We ran r2SCAN meta-GGA on SnCdP14 (space group Pnma, No. 62) and found that its E_form is -0.08 eV/atom.
When Au2Ag (space group P-3m1, No. 164) is calculated with r2SCAN meta-GGA, the E_form is -0.03 eV/atom.
We ran r2SCAN+rVV10 on C8H14CdO12 (space group P-1, No. 2) and found that its E_form is -0.86 eV/atom.
We ran r2SCAN meta-GGA on Rh4NiLa2As3 (space group P-4m2, No. 115) and found that its E_form is -0.94 eV/atom.
We ran r2SCAN meta-GGA on AlFe3Hf2 (space group P63/mmc, No. 194) and found that its E_form is -0.34 eV/atom.
We ran r2SCAN+rVV10 on In2Cd3S6 (space group R3, No. 146) and found that its E_form is -0.75 eV/atom.
When TcRbCsF6 (space group P-31c, No. 163) is calculated with r2SCAN meta-GGA, the E_form is -2.83 eV/atom.
We ran r2SCAN+rVV10 on C2H2KN5O2 (space group P21/c, No. 14) and found that its E_form is -0.15 eV/atom.
We ran r2SCAN+U+rVV10 on FeBr2F2 (space group Cmmm) and found that its E_form is -1.44 eV/atom.
We ran r2SCAN meta-GGA on La2Ag4Ga3Al (space group P-4m2) and found that its E_form is -0.42 eV/atom.
We ran r2SCAN meta-GGA on TlBC4N4 (space group I41/a, No. 88) and found that its E_form is 0.21 eV/atom.
We ran r2SCAN meta-GGA on Cr3Mo2V (space group Cmmm, No. 65) and found that its E_form is 0.09 eV/atom.
When AuLiC2 (space group P-6m2, No. 187) is calculated with r2SCAN meta-GGA, the E_form is 0.18 eV/atom.
We ran r2SCAN meta-GGA on Zn2Mg2Y3 (space group C2/m, No. 12) and found that its E_form is -0.22 eV/atom.
We ran r2SCAN meta-GGA on PdCdSr3O6 (space group R-3c, No. 167) and found that its E_form is -2.16 eV/atom.
We ran r2SCAN meta-GGA on ZnCuMg2 (space group Cmcm, No. 63) and found that its E_form is -0.09 eV/atom.
We ran r2SCAN meta-GGA on Al2Se3 (space group Cc, No. 9) and found that its E_form is -1.01 eV/atom. When it is measured, the formation enthalpy is -569 kJ/mol, or -1.18 eV/atom (298 K, thermochemical tables).
When HfAuZn2 (space group F-43m) is calculated with r2SCAN meta-GGA, the E_form is -0.30 eV/atom.
We ran r2SCAN meta-GGA on NbZr2Ge (space group P4/mmm, No. 123) and found that its E_form is -0.41 eV/atom.
We ran r2SCAN+rVV10 on SeCl3AsF6 (space group P21/c, No. 14) and found that its E_form is -1.68 eV/atom.
We ran r2SCAN meta-GGA on GaNbTi2 (space group P4/mmm, No. 123) and found that its E_form is -0.32 eV/atom.
When Sc6Zr2N (space group C2/c) is calculated with r2SCAN meta-GGA, the E_form is -0.44 eV/atom.
When Ba7Au2In2 (space group Cmmm) is calculated with r2SCAN meta-GGA, the E_form is -0.45 eV/atom.
When Fe3Hf2Si (space group P63/mmc, No. 194) is calculated with r2SCAN meta-GGA, the E_form is -0.48 eV/atom.